Simulation summary

1. GdGa₃O₆ (No. 146), +2.4% strain along the [0001] axis, no transverse cell relaxation: LDA+U magnetic moment 0.7 μB per atom
2. Ni₉FeSn₂ (No. 71): LDA magnetic moment 0.4 μB per atom
3. Na₂InRhCl₆ (No. 146): mBEEF magnetic moment 0.2 μB per atom
4. Ni₂BiPO₇ (No. 8), lattice parameters set to Ni₂VPO₇ values: HSE06 magnetic moment 0.4 μB per atom
5. Hf3Mn2In (Cmmm), on the lattice of Hf3Ti2In: PBEsol magnetic moment 0.9 μB per atom
6. FeCo₄Pd (No. 10): optB88-vdW magnetic moment 1.6 μB per atom
7. Pr₂CoCu₃B₄ (No. 21): HSE12s magnetic moment 0.6 μB per atom
8. L10 FePt (No. 123): HSE06 magnetic moment 1.9 μB per atom; vs lab value: net moment 1.7 μB/atom
9. VClBr₃ (No. 31): LDA+U magnetic moment 0.2 μB per atom
10. MnSnF₆ (No. 2): vdW-DF2 magnetic moment 0.0 μB per atom
11. Ti₂V₃S₄Se₆ (No. 156): TASK magnetic moment 0.2 μB per atom
12. ZrVSe₄ (No. 12): HSE06 magnetic moment 0.2 μB per atom
13. CuAu-I-type PtMn, uniaxial [001] strain of +1.6%: rev-vdW-DF2 magnetic moment 0.0 μB per atom
14. V₃Fe₅ (No. 155), lattice parameters set to Mn₃Fe₅ values: r2SCAN+rVV10 (remark: doubtful) magnetic moment 0.8 μB per atom
15. BaSrCaFeO₅ (No. 44): optB86b-vdW (remark: doubtful) magnetic moment 0.3 μB per atom
16. Fe₃Ni₂ (No. 139): SOGGA magnetic moment 1.7 μB per atom; vs lab value: Fe0.6Ni0.4 (alloy, Fm-3m): saturation moment per atom 1.82 μB
17. YMn₂Ga₂C (No. 123), -3% strain along the [100] axis, no transverse cell relaxation: LDA magnetic moment 0.3 μB per atom
18. VFe2Ni (P4/mmm), at 2.5 GPa: r2SCAN (remark: doubtful) magnetic moment 0.7 μB per atom
19. NbNiGe (No. 216), lattice parameters set to NbNiSn values: HSE06 magnetic moment 0.1 μB per atom
20. Fr₂Mn₂BrCl₅ (No. 38), uniaxial [100] strain of +0.8%: RS-DDH (remark: not the ground state) magnetic moment 1.0 μB per atom
21. MnNb₂Rh₃ (No. 123): PBEsol (remark: not the ground state) magnetic moment 0.6 μB per atom
22. Fe₉Zn₂Cd (No. 65): r2SCAN magnetic moment 2.0 μB per atom
23. Fe₃PdB₂ (No. 42): PBEsol magnetic moment 1.0 μB per atom
24. Rh₂NiSb (No. 139): PBEsol magnetic moment 0.1 μB per atom